crystal, space group, system, functional, remark, mean atomic volume [Å^3/atom], expt.
S2SnTaTe2, "P3m1, no. 156", -, rev-vdW-DF2, -, 24.8, -
Mn5Co6In intermetallic, "Cmmm, no. 65", -, SevenNet-l3i5 (machine-learned potential), -, 12.5, -
InGa7Se7S, P3m1, at 4.5 GPa, rev-vdW-DF2, -, 22.6, -
cesium rubidium platinum hydride CsRbPtH4, "I-4m2, no. 119", -, HSE, -, 23.2, -
O4SbV, "I4_1/a, no. 88", -, SCAN, -, 11.9, -
strontium silicide Sr2Si3, "Cmcm, no. 63", -, r²SCAN, -, 24.6, -
Al7P6Sb, Cm, at 2 GPa, MS2, -, 21.0, -
yttrium zinc nitride Y3ZnN, "P4/mmm, no. 123", -, r²SCAN, -, 20.9, -
scandium indium selenide Sc2InSe, "R3m, no. 160", -, PET-OMAD-S (machine-learned potential), -, 21.8, -
magnesium aluminum hafnium oxide MgAl2HfO6, "P-3m1, no. 164", -, rev-vdW-DF2, -, 11.2, -
COSe, "R3m, no. 160", -, MACE-MPA-0+D3(BJ) (machine-learned potential), -, 25.3, -
AlGaInO6Sc, "R3, no. 146", -, GGA-PBEsol, -, 10.3, -
cuprous cyanide, "R3m, no. 160", -, HSE06+D3, doubtful: it relaxed to a cell whose proportions differ from the given one's by over 8%, 18.5, -
copper peroxide, "I4_1/amd, no. 141", -, r2SCAN+D3(BJ), -, 10.5, CuO2 (Fmmm): volume = 18.93 Å³/atom (diffraction)
hafnium titanium nitride HfTi4N5, "Immm, no. 71", [010] axis strained uniaxially by -0.5%, GGA-PBEsol, -, 9.7, -
CoCu3Al4 intermetallic, "Cmmm, no. 65", -, GGA-PBEsol, -, 12.4, -
BaCaPb intermetallic, "Pnma, no. 62", -1.5% (100) biaxial strain, SevenNet-l3i5+D3(BJ) (machine-learned potential), -, 37.5, -
PdPtAu7 intermetallic, "P-31m, no. 162", -, GGA-PBEsol, -, 16.4, -
Co2Al2Cu intermetallic, "R3m, no. 160", -, GGA-PBEsol, -, 12.0, -
O6SbSrV, "P-1, no. 2", "P-1-ordered, unlike-pair fraction 33%", r²SCAN, -, 14.0, -
W4SeTe7, Pm, -, r2SCAN+rVV10, -, 25.2, -
barium tantalum oxide Ba2TaO4, "I4/mmm, no. 139", -, r²SCAN, -, 16.0, -
sodium lithium molybdenum oxide NaLiMoO4, "I-4, no. 82", -, HSE, -, 16.3, -
lanthanum iridium oxide La2IrO5, "I4/m, no. 87", -, r²SCAN, -, 14.8, -
In2Tl2Al3Bi7, R3m, -, SevenNet-0 (machine-learned potential), -, 38.0, -
iron molybdenum boride FeMoB2, "Amm2, no. 38", -, r²SCAN, -, 9.4, -
C2La6SbSn, "Fm-3m, no. 225", -, GGA-PBEsol, -, 27.0, -
BrN3O3Os, "P6_3mc, no. 186", -, HSE06+D3, -, 19.7, -
C26H18Se2, "P-1, no. 2", under 4 GPa, r2SCAN+D3(BJ), -, 8.7, "C26H18Se2 (P-1) at ambient pressure: volume = 11.06 Å³/atom (292 K, diffraction)"
cadmium tin arsenide, "Ama2, no. 40", -0.75% (001) biaxial strain, PET-MAD-S 1.6 (machine-learned potential), -, 28.3, -
Fe2In3 intermetallic, "P-3m1, no. 164", -1% (0001) biaxial strain, WC, -, 18.4, -
Pb2TeSe, P4mm, -, PET-MAD-S 1.6 (machine-learned potential), -, 32.3, -